DFT results

Formula  Space group  System  Theory  Remark  Result  measured
Mn1 O4 Se1  Ama2  -  r2SCAN+rVV10  doubtful: it includes the strain energy of another functional's geometry  energy relative to the Pnma structure 85.87 meV/atom  -
HfNbTi2O8  Cmm2  +4.5% shear strain between [100] and [001]  r2SCAN+D3(BJ)-ATM  -  net magnetic moment 0.08 μB/atom  -
strontium ruthenium tin oxide (Sr2RuSnO6)  P4/mmm  -  r2SCAN+rVV10  -  net magnetic moment 0.20 μB/atom  -
yttrium aluminum oxide (YAl3O6)  R3  -  GGA-PBE  -  volume 9.9 Å³/atom  -
NiBiSbTe4  -  sheet  MS2  -  largest spin moment on one atom 1.221 μB  -
barium strontium tin oxide (Ba2SrSn3O9)  P4/mmm  -  rSCAN  -  volume 13.8 Å³/atom  -
molybdenum chromium nitride (Mo3CrN4)  P2/m  +1% biaxial strain in the (001) plane  GGA-PBEsol  doubtful  longest distance from Mo to its first shell of neighbours 2.194 Å; strain normal to the (001) plane -0.533 %  -
Ge2 O6 Ti1  I4/mmm  on the lattice of Hf2TiO6  r²SCAN  -  theoretical band gap 0.00 eV  -
Al3 As1 N1 P1  P3m1  -  PET-OMat-S (machine-learned potential)  -  formation energy -0.51 eV/atom  -
TiSn3S6Se2  Cm  -  AM05  -  volume 23.5 Å³/atom  -
MnZnO2  P3m1  -  rSCAN  -  net magnetic moment 1.25 μB/atom  -
tetragonal GeS2  I-42d  -  GGA-PBEsol  -  volume 23.5 Å³/atom  volume = 22.88 Å³/atom (diffraction)
Ta2SiGe  Pmmm  -  GGA-PBEsol  -  formation energy -0.20 eV/atom  -
AgCrSe2  R3m  -  GGA-PBE  -  largest spin moment on one atom 2.834 μB  ordered moment = 2.53 μB (hexagonal delafossite-type, polar R3m, for Cr, 1.5 K, neutron powder diffraction)
In2AlP2As  P3m1  +1.5% biaxial strain in the (0001) plane  AM05  -  mean electron effective mass 0.05 m_e  -
hafnium titanium niobium nitride (Hf2TiNbN4)  Pmn2_1  +2% biaxial strain in the (001) plane  PET-OMAD-S (machine-learned potential)  -  energy relative to the unstrained cell 13.39 meV/atom; mean in-plane stress, positive in tension 9.791 GPa  -